{"formula": "Ag2 Ir1 Sc3", "sg": "P-3m1", "xc": "r2SCAN meta-GGA", "average volume per atom [Å^3/atom]": 19}
{"formula": "CdSnO3", "sg": "Pnma", "xc": "r2SCAN meta-GGA", "average volume per atom [Å^3/atom]": 12}
{"formula": "Ge1 O8 Ti3", "sg": "Cmmm", "xc": "r2SCAN meta-GGA", "average volume per atom [Å^3/atom]": 10}
{"formula": "Al1 Ga1 P2", "sg": "P-4m2", "xc": "HSE06 hybrid DFT", "average volume per atom [Å^3/atom]": 20}
{"formula": "Cd1 Mn1 O6 Sn2", "sg": "R3", "xc": "r2SCAN meta-GGA", "average volume per atom [Å^3/atom]": 12}
{"formula": "Co1 Si2 Y2", "sg": "C2/m", "xc": "r2SCAN meta-GGA", "average volume per atom [Å^3/atom]": 19}
{"formula": "Ca3 O11 Ta6", "sg": "P-3m1", "xc": "r²SCAN+rVV10", "average volume per atom [Å^3/atom]": 13}
{"formula": "Pb4 S6 Si1", "sg": "Cc", "xc": "r²SCAN+rVV10", "average volume per atom [Å^3/atom]": 26}
{"formula": "CsCl-type SrCd", "xc": "r2SCAN meta-GGA", "average volume per atom [Å^3/atom]": 33, "measured": "volume 32.07 Å³/atom (diffraction)"}
{"formula": "rock salt burnt lime", "xc": "r²SCAN+rVV10", "average volume per atom [Å^3/atom]": 14, "measured": "volume 13.92 Å³/atom (300 K, diffraction)"}
{"formula": "rock-salt YTe", "sg": "Fm-3m", "xc": "r²SCAN+rVV10", "average volume per atom [Å^3/atom]": 29, "measured": "volume 28.30 Å³/atom (diffraction)"}
{"formula": "La1 Ni2 Si2", "sg": "P4/nmm", "xc": "r2SCAN meta-GGA", "average volume per atom [Å^3/atom]": 16}
{"formula": "Ir1 Ti5", "sg": "Cmmm", "xc": "r²SCAN+D4", "average volume per atom [Å^3/atom]": 16}
{"formula": "Cu1 Mg1 O7 V2", "sg": "P2/c", "xc": "r²SCAN+U", "average volume per atom [Å^3/atom]": 12}
{"formula": "Ca1 Fe1 Mn1 Si2", "sg": "I-4m2", "xc": "r2SCAN meta-GGA", "average volume per atom [Å^3/atom]": 16}
{"formula": "Al1 Th1", "sg": "Cmcm", "xc": "r2SCAN meta-GGA", "average volume per atom [Å^3/atom]": 27}
{"formula": "N4 Sc4 Zr1", "sg": "I4/m", "xc": "GGA-PBEsol", "average volume per atom [Å^3/atom]": 13}
{"formula": "hexavanadium tridecaoxide", "sg": "Fmmm", "xc": "r2SCAN meta-GGA", "average volume per atom [Å^3/atom]": 11, "measured": "V6O13 (Pc): volume 11.52 Å³/atom (95 K, diffraction)"}
{"formula": "Cu2 Se1 Sn1 Te3 Zn1", "sg": "P1", "xc": "HSE06 hybrid DFT", "average volume per atom [Å^3/atom]": 28}
{"formula": "Ga1 La3 O1", "sg": "Pm-3m", "xc": "r²SCAN+rVV10", "average volume per atom [Å^3/atom]": 25}
{"formula": "Cd2 Cu1 Ga1 S4", "sg": "I-42m", "xc": "r2SCAN meta-GGA", "average volume per atom [Å^3/atom]": 22}
{"formula": "Cs1 I3 Ni1", "sg": "P63/mmc", "xc": "r2SCAN meta-GGA", "average volume per atom [Å^3/atom]": 39, "measured": "volume 36.41 Å³/atom (100 K, diffraction)"}
{"formula": "Au2 Ga3", "sg": "P-3m1", "xc": "r²SCAN+rVV10", "average volume per atom [Å^3/atom]": 19}
{"formula": "Ba1 Ga1 Nd1 O4", "sg": "P212121", "xc": "r²SCAN+rVV10", "average volume per atom [Å^3/atom]": 15, "measured": "volume 14.85 Å³/atom (diffraction)"}